First-principles data

PBE predicts that orthorhombic Mn1 Rb2 Se2 (Ibam) has a largest spin moment on one atom of 4.136 μB.
PBEsol gives MnCo7 (P4/mmm) (+2.4% biaxial strain in the (001) plane) a magnetic moment of 1.41 μB/atom.
PBE gives Ti (Fm-3m) a density of states within about 0.2 eV of the Fermi level of 1.720 states/eV per atom and a mean Fermi velocity of 3.376 10⁵ m/s.
SCAN gives orthorhombic chromium(III) vanadate (Cmcm) (remark: not the ground state) a largest spin moment on one atom of 2.794 μB. When CrVO4 (Cmcm) is measured, the ordered moment is 2.1 μB (powder, for Cr, 4.2 K, low-resolution neutron diffraction).
LAK predicts that an atomically thin sheet of Hf1 Se6 Ti1 Zr1 (biaxial strain ε∥ = -0.75%) has an ionization potential of 5.86 eV.
PBEsol predicts that Zr2Sn3O10 (Cmmm) has a computed band gap of 2.02 eV.
PBEsol predicts that rhombohedral Co6 Ta7 (R-3m) (+2.25% [0001]/[11-20] shear strain) has a mean distance to the nearest neighbour of 2.520 Å, a shortest distance from Ta to its first shell of neighbours of 2.474 Å and a longest distance from Ta to its first shell of neighbours of 3.140 Å.
PBE gives hexagonal N2 Ta1 Zr1 (P-6) (lattice parameters set to TaRuN2 values) (remark: doubtful) a density of states within about 0.4 eV of the Fermi level of 0.398 states/eV per atom.
RPBE gives an atomically thin sheet of ordered W0.5Mo0.5Te2 (biaxial strain ε∥ = +0.8%) an electron effective mass of 0.39 m_e.
PBE predicts that breithauptite (NiSb) (P63/mmc) has a lattice constant a of 3.965 Å, a lattice constant c of 5.155 Å, a density of 8.540 g/cm³, a mean distance to the nearest neighbour of 2.602 Å and a shortest distance from Ni to another atom of 2.578 Å. Experiment gives NiSb (P63/mmc) a = 3.942, c = 5.155 Å (NiAs type (B8), 50 at.% Sb) and a density of 8.1 g/cm³ (breithauptite).
PW91 gives cubic Fe1 Ni1 (Pm-3m) a magnetic moment of 1.74 μB/atom. Measurements on Fe0.5Ni0.5 (alloy, Fm-3m) find a saturation moment per atom of 1.69 μB (experimental value quoted from Swartzendruber et al.).
PBE predicts that Pt6SbP (I4mm) has a volume of 16.6 Å³/atom.